DFT results

## FeCo2Pt in Pmm2, No. 25
AM05 results
net magnetic moment: 1.56 μB per atom

## Li2MnAg2Ge3 in Pn-3m, No. 224
PBE results
net magnetic moment: 0.00 μB per atom

## Cs2V2O5F2 in C2/c, No. 15
PBE+U results
net magnetic moment: 0.00 μB per atom

## Ba2CoNiTe4 in P4mm, No. 99
r2SCAN results
net magnetic moment: 0.26 μB per atom

## PrBiSe2Cl2 in P4mm, No. 99
HSE06 results
net magnetic moment: 0.33 μB per atom

## LaVO2S in P4/mmm
PBE results
remark: not the ground state
net magnetic moment: 0.29 μB per atom

## Fe4Ta2O9 in P-3c1, +1.5% biaxial strain in the (0001) plane
revPBE results
net magnetic moment: 1.07 μB per atom

## Ti2CoSi in F-43m, No. 216
LDA (VWN) results
net magnetic moment: 0.75 μB per atom

## TiTa2NbCo8 in R3m, +1.6% uniaxial strain along [0001]
r2SCAN+rVV10 results
net magnetic moment: 0.92 μB per atom

## 2H-AgNiO2 in P63/mmc, on the lattice of AuNiO2
RPBE results
net magnetic moment: 0.25 μB per atom

## high-temperature Na2Ti3Cl8
PBE results
net magnetic moment: 0.46 μB per atom

## MoVS2Te2 in P3m1
r2SCAN+D3(BJ) results
net magnetic moment: 0.15 μB per atom

## Fe3Pd in P-6m2
PW91 results
net magnetic moment: 2.10 μB per atom

## Na3CdNi2F9 in P4/mmm, No. 123
r2SCAN results
net magnetic moment: 0.00 μB per atom

## infinite-layer CaCoO2 in P4/mmm, No. 123
HSEsol results
net magnetic moment: 0.63 μB per atom

## bismuth iron oxide (BiFeO3) in R3c, No. 161, under biaxial strain of -1% in the (10-10) plane
LDA results
remark: doubtful
net magnetic moment: 0.52 μB per atom
lab value: BiFeO3 (perovskite): saturation moment per atom 0.01 μB (in a saturating field, 5 K, weak ferromagnetism of canted antiferromagnet, epitaxial film, SQUID magnetometry)

## Ge2VSbTe5 in P3m1
LDA results
net magnetic moment: 0.23 μB per atom

## C1b MnPtSb
r2SCAN results
net magnetic moment: 1.39 μB per atom
lab value: saturation moment per atom 1.373 μB (half-Heusler, MgAgAs-type C1b, single crystal, 2 K, SQUID-VSM magnetometry)

## tetragonal spinel ZnV2O4, +2.4% [110] uniaxial strain
PBE results
net magnetic moment: 0.00 μB per atom

## MnPtNi6 in P4/mmm, No. 123
LDA results
net magnetic moment: 0.64 μB per atom

## gamma′-trinickel aluminide in Pm-3m, No. 221, 16 GPa
PBE results
net magnetic moment: 0.15 μB per atom
lab value: Ni3Al (Pm-3m) at ambient pressure: saturation moment per atom 0.0563 μB (magnetization measurement)

## SrRuO3 in Imma, at 5 GPa
LDA results
net magnetic moment: 0.26 μB per atom
lab value: SrRuO3 (orthorhombic) at ambient pressure: saturation moment per atom 0.28 μB (low temperature)

## Fe2Co3Ni3 in P-4m2, -1% biaxial strain in the (001) plane
LDA results
net magnetic moment: 1.41 μB per atom

## L10 PdFe in P4/mmm
BLYP results
net magnetic moment: 1.62 μB per atom
lab value: PdFe (disordered fcc, Fm-3m): saturation moment per atom 1.5 μB (298 K, atomically disordered)